hybrid DFT (HSE06) gives Li2NbVSe4 (P-6m2) a computed direct gap E_g,dir of 0.638 eV.
hybrid DFT (HSE06) predicts that the (010) surface of ordered CdS0.4Se0.2Te0.4 (Cm) (4.3 Å thick film) has a computed direct gap E_g,dir of 2.872 eV.
HISS predicts that Fr2AgAuCl6 (I4/mmm) has a computed direct gap E_g,dir of 2.369 eV and a directionally averaged hole effective mass (harmonic mean) of 0.674 m_0.
hybrid DFT (HSE06) gives the (110) surface of NaCuC2 (P4/mmm) (10.5 Å film) a computed direct gap E_g,dir of 2.582 eV.
hybrid DFT (HSE06) gives the (100) surface of CsSrCl3 (P4/mbm) (11.6 Å film) a computed direct gap E_g,dir of 5.934 eV.
HISS gives the (001) surface of Ca2BiF (P21/c) (3.4 Å film) a computed direct gap E_g,dir of 1.605 eV.
hybrid DFT (HSE06) predicts that the (010) surface of CuInSTe (Cc) (12.4 Å thick film) has a computed direct gap E_g,dir of 1.597 eV.
HSEsol gives the (110) surface of Cu2CdSiS2Te2 (Fmm2) (5.8 Å thick film) a computed direct gap E_g,dir of 1.758 eV.
DFT (r2SCAN) predicts that the (010) surface of RaMg2S3 (Immm) (13.0 Å thick film) has a computed direct gap E_g,dir of 2.543 eV.
HSEsol gives ordered PbSe0.5Te0.5 (Pmn21) a computed direct gap E_g,dir of 0.921 eV. As measured, PbSe0.5Te0.5 (alloy, Fm-3m) has a band gap of 0.3 eV (300 K, optical gap).
DFT (r2SCAN) gives the (010) surface of AuGaTe3 (P-1) (19.2 Å thick film) a computed direct gap E_g,dir of 0.181 eV.
HISS gives the (010) surface of Ga2SSeTe (Cm) (5.8 Å thick film) a computed direct gap E_g,dir of 2.995 eV.
r2SCAN+D3(BJ) gives the (001) surface of LiTiSi2O6 (C2/c) (9.9 Å film) a computed direct gap E_g,dir of 1.033 eV.
HSEsol+SOC predicts that lead dioxide (Pnma) (remark: doubtful) has a computed direct gap E_g,dir of 0.630 eV.
HISS gives the (010) surface of K2HOBr (P21/m) (8.4 Å thick film) a computed direct gap E_g,dir of 5.575 eV.
GW (G0W0@r2SCAN) predicts that the (11-20) surface of TlO3Cl (R3m) (8.9 Å thick film) has a computed direct gap E_g,dir of 7.077 eV.
hybrid DFT (HSE06) gives the (11-20) surface of LuBiO2 (R-3m) (3.4 Å thick film) a computed direct gap E_g,dir of 0.438 eV.
hybrid DFT (HSE06) predicts that a (001) surface slab of cesium borohydride (approximately 14 Å thick, indexed in the ordered unit cell, with Cl on the outermost H sites) has a computed direct gap E_g,dir of 2.558 eV.
hybrid DFT (HSE06) predicts that In4AlP2As3 (Cm) has a computed direct gap E_g,dir of 1.099 eV.
MS0 gives K2Na2HgAs2 (R-3m) a computed direct gap E_g,dir of 1.177 eV.
hybrid DFT (HSE06) gives the (100) surface of Pb3Sn2S5 (C2/m) (10.6 Å thick film) a computed direct gap E_g,dir of 0.787 eV.
HSE06@PBE predicts that the (110) surface of anatase-type zirconia (5.7 Å thick film) has a computed direct gap E_g,dir of 5.764 eV. In the lab, bulk ZrO2 (monoclinic, P21/c) shows a smallest direct gap of 5.3 eV (electron energy loss spectroscopy).
hybrid DFT (HSE06) predicts that ordered Sc0.25In0.5Ga0.25N (C2/m) has a computed direct gap E_g,dir of 2.416 eV.
sX-LDA gives a (100) surface slab of BaZrN2 (roughly 10 angstroms thick) a computed direct gap E_g,dir of 1.704 eV.